First-principles data

Pd7Au2 (P-31m) was studied in SevenNet-l3i5 (machine-learned potential), where its softest optical mode frequency at q = 0 (negative if unstable) equals 61.23 cm^-1.

BaVO3 (Pm-3m) (+1.5% uniaxial strain along [111]) was studied in PBEsol, where its cell volume per atom equals 12.0 Å³ per atom.

trigonal Ti$_3$S$_2$Se$_2$Te$_2$ (P3m1) was studied in optB88-vdW, where its electronic density of states near the Fermi level (within about 0.2 eV) equals 0.521 states/eV per atom.

GeSe2 (P41212) was studied in rev-vdW-DF2, where its computed band gap equals 0.76 eV. Experiment gives GeSe2 (P21/c) a band gap of 2.74 eV (at an unstated temperature).

Within HSE06, orthorhombic Cd$_5$S$_3$Te$_2$ (Imm2) ((010) in-plane biaxial strain of +1.5%) is found to have a cell volume per atom of 29.6 Å³ per atom.

tetragonal TiCr$_2$Pd$_9$ (P4/mmm) was studied in MACE-MPA-0 (machine-learned potential), where its cell volume per atom equals 15.2 Å³ per atom.

rhombohedral Cu$_3$AgAl$_3$ (R3) was studied in r2SCAN, where its cell volume per atom equals 13.7 Å³ per atom.

Within PBEsol, cubic Ti$_4$Co$_3$IrSb$_4$ (P$\bar{4}$3m) is found to have a computed band gap of 0.84 eV.